First-principles data

HSEsol predicts that Mo4 Nb3 Ni1 (P4/mmm) (remark: without LO-TO splitting) has a highest Γ-point phonon frequency of 264 cm⁻¹.
r2SCAN meta-GGA gives InAlP2 (I-42d) (-3% biaxial strain in the (001) plane) (remark: without LO-TO splitting) a highest Γ-point phonon frequency of 460 cm⁻¹.
MACE-MPA-0 (machine-learned potential) predicts that Ba4 P1 Si1 (P4/mmm) (remark: without LO-TO splitting) has a highest Γ-point phonon frequency of 172 cm⁻¹.
r2SCAN meta-GGA predicts that Ga1 Mo1 Y1 (P4/nmm) (remark: without LO-TO splitting) has a highest Γ-point phonon frequency of 245 cm⁻¹.
DFT (PBEsol) gives ordered In0.25Ga0.25Al0.5Sb0.5As0.5 (Cm) (+3.6% uniaxial strain along [010], other dimensions held) (remark: without LO-TO splitting) a highest Γ-point phonon frequency of 323 cm⁻¹.
r2SCAN meta-GGA gives NiFe3 (Pmmm) (remark: without LO-TO splitting) a highest Γ-point phonon frequency of 312 cm⁻¹.
DFT (PBEsol) gives Ag5 Hf1 (P4/mmm) (remark: without LO-TO splitting) a highest Γ-point phonon frequency of 175 cm⁻¹.
PET-OMat-S (machine-learned potential) predicts that gamma′-Ni4N (-1.6% biaxial strain in the (001) plane) (remark: without LO-TO splitting) has a highest Γ-point phonon frequency of 626 cm⁻¹.
r2SCAN meta-GGA predicts that Ba2CN2BrI (Cm) (remark: without LO-TO splitting) has a highest Γ-point phonon frequency of 2000 cm⁻¹.
EAM (force field) gives ZrPd5 (Cmmm) (remark: without LO-TO splitting) a highest Γ-point phonon frequency of 215 cm⁻¹.
DFT (PBEsol) predicts that La2 Mn1 Ru3 (R-3m) (remark: without LO-TO splitting) has a highest Γ-point phonon frequency of 231 cm⁻¹.
DFT (PBEsol) gives ordered Ba0.8Sr0.2O (I4/m) (+1.12% shear strain between [110] and [001]) (remark: without LO-TO splitting) a highest Γ-point phonon frequency of 301 cm⁻¹.
DFT (PBEsol) gives L12 NbZn3 (Pm-3m) (remark: without LO-TO splitting) a highest Γ-point phonon frequency of 252 cm⁻¹.
PET-MAD-S 1.6 (machine-learned potential) gives ZrTiCo2Cu2In2 (P-4m2) (-1.6% biaxial strain in the (110) plane) (remark: without LO-TO splitting) a highest Γ-point phonon frequency of 241 cm⁻¹.
r2SCAN+D3(BJ) gives N (P63/mmc) (at 0.5 GPa) (remark: without LO-TO splitting) a highest Γ-point phonon frequency of 2417 cm⁻¹. In experiments on N2 (Pa-3) at ambient pressure, the highest zone-centre phonon is 2328 cm⁻¹ (Raman).
PET-OMAD-S+D3(BJ) (machine-learned potential) gives S3 Se3 Sn2 Zr1 (P3m1) (at 2 GPa) (remark: without LO-TO splitting) a highest Γ-point phonon frequency of 342 cm⁻¹.
PET-OMAD-S (machine-learned potential) gives SrMgAg2Zn2 (P-3m1) (remark: without LO-TO splitting) a highest Γ-point phonon frequency of 211 cm⁻¹.
EAM (force field) predicts that Ag8 Ni1 (I4/mmm) (remark: without LO-TO splitting) has a highest Γ-point phonon frequency of 165 cm⁻¹.
r2SCAN meta-GGA predicts that Br3 Cl1 Hg1 K2 (Cm) (remark: without LO-TO splitting) has a highest Γ-point phonon frequency of 246 cm⁻¹.
rVV10 predicts that SnZr2Se3Te3 (Cm) (remark: without LO-TO splitting) has a highest Γ-point phonon frequency of 214 cm⁻¹.
DFT (PBEsol) predicts that Ca1 N2 Ti1 (R-3m) (remark: without LO-TO splitting) has a highest Γ-point phonon frequency of 645 cm⁻¹.
r2SCAN meta-GGA gives La2 O6 Sn1 Sr1 (R3) (on the lattice of CaLa2SnO6) (remark: without LO-TO splitting) a highest Γ-point phonon frequency of 672 cm⁻¹.
r2SCAN meta-GGA predicts that hexagonal Co3N (+1.5% uniaxial strain along [0001], other dimensions held) (remark: without LO-TO splitting) has a highest Γ-point phonon frequency of 538 cm⁻¹.
rVV10 gives Br3 Cl1 H3 I2 Lu3 (Cm) (remark: without LO-TO splitting) a highest Γ-point phonon frequency of 1122 cm⁻¹.